rhombohedral ordered In₀.₅Ga₀.₅N (R3̄m) | TPSS | computed lowest direct band-gap energy E_dir 0.729 eV; vs experimental value: In0.5Ga0.5N (alloy, wurtzite, P63mc): band gap 1.75 eV (film, 295 K, optical absorption)
monoclinic AlAsInN₃ (P2₁) | RPBE | computed lowest direct band-gap energy E_dir 1.480 eV
chalcopyrite P₂SiZn | HSE06@PBE | computed lowest direct band-gap energy E_dir 1.986 eV; vs experimental value: smallest direct gap 2.96 eV (298 K)
rhombohedral Al₂O₃ (R3m) | HSE06@PBE | computed lowest direct band-gap energy E_dir 5.804 eV; vs experimental value: Al2O3 (R-3c): band gap 8.8 eV
monoclinic Cd₃S₂Se (C2/m) | HSE06@PBE (remark: doubtful: the step to a band edge, which was taken from another method's bands, may not hold here) | computed lowest direct band-gap energy E_dir 0.760 eV
Pb2ZnSTe2 (P3m1) | DFT (LDA) | computed lowest direct band-gap energy E_dir 0.834 eV
Sr2H2ClBr (P4mm), +4.5% shear strain between [110] and [001] | DFT (r2SCAN) | computed lowest direct band-gap energy E_dir 4.366 eV
tetragonal As₄Ba₈H₂O (I4/mmm) | hybrid DFT (HSE06) | computed lowest direct band-gap energy E_dir 1.201 eV
trigonal ordered AlP₀.₅Sb₀.₅ (P3m1) | HSE06@PBE | computed lowest direct band-gap energy E_dir 0.796 eV
monoclinic Al₂GaLuO₆ (Cm) | DFT (PBE) | computed lowest direct band-gap energy E_dir 3.348 eV
monoclinic BaCClNS (P2₁/m), under uniaxial strain of +3% in the [010] direction | HSE06@PBE | computed lowest direct band-gap energy E_dir 5.442 eV
orthorhombic ordered Ga₀.₇₅Al₀.₂₅N (Amm2) | HSE06@PBE | computed lowest direct band-gap energy E_dir 3.529 eV; vs experimental value: Ga0.75Al0.25N (alloy, P63mc): band gap 3.95 eV (film, 106 nm, 300 K, spectroscopic ellipsometry)
In3ScO6 (R3), +4.5% shear strain between [1-100] and [11-20] | DFT (PBEsol) | computed lowest direct band-gap energy E_dir 2.024 eV
rock-salt MgS, +2% biaxial strain in (001), no Poisson relaxation | DFT (PBEsol) | computed lowest direct band-gap energy E_dir 3.365 eV
hexagonal ordered In₀.₅Ga₀.₅S (P6₃mc), lattice parameters set to InGaSe₂ values | PBE+D3 | computed lowest direct band-gap energy E_dir 0.555 eV
rhombohedral Cl₆Cs₂LiLu (R3̄m), under uniaxial strain of +2.4% in the [112̄0] direction | DFT (PBE) | computed lowest direct band-gap energy E_dir 5.170 eV
cubic O₃PbTi (Pm3̄m), optimization started from an orthorhombic Pmmm cell | PBE0 | computed lowest direct band-gap energy E_dir 3.430 eV
rutile F₂Ni | PBE0 | computed lowest direct band-gap energy E_dir 6.757 eV | largest on-site spin moment 1.781 μ_B; vs experimental value: band gap 9.0 eV, ordered moment 1.99 μB (for Ni, at a low temperature)
BiInBr6, sheet, +1.2% biaxial strain in its plane | GLLB-SC | computed lowest direct band-gap energy E_dir 4.823 eV
α-B (R-3m), +3% uniaxial strain along [1-100] | PBE0@PBE | computed lowest direct band-gap energy E_dir 3.221 eV; vs experimental value: B (amorphous): smallest direct gap 1.38 eV (film, from spectral dependence of imaginary permittivity, optical constants)
cubic AsO₃Pb (Fm3̄m), pressurized to 2 GPa | WC | computed lowest direct band-gap energy E_dir 1.058 eV
tetragonal ordered Ba₀.₅Sr₀.₅HfO₃ (P4/mmm), strained +6.75% in shear between [001] and [110] | DFT (LDA) | computed lowest direct band-gap energy E_dir 3.311 eV
La2LuTaO7 (Cmmm) | hybrid DFT (HSE06) | computed lowest direct band-gap energy E_dir 4.413 eV
trigonal Ba₂O₃Sr (P3̄m1), pressurized to 2 GPa | HSE06@PBE | computed lowest direct band-gap energy E_dir 3.900 eV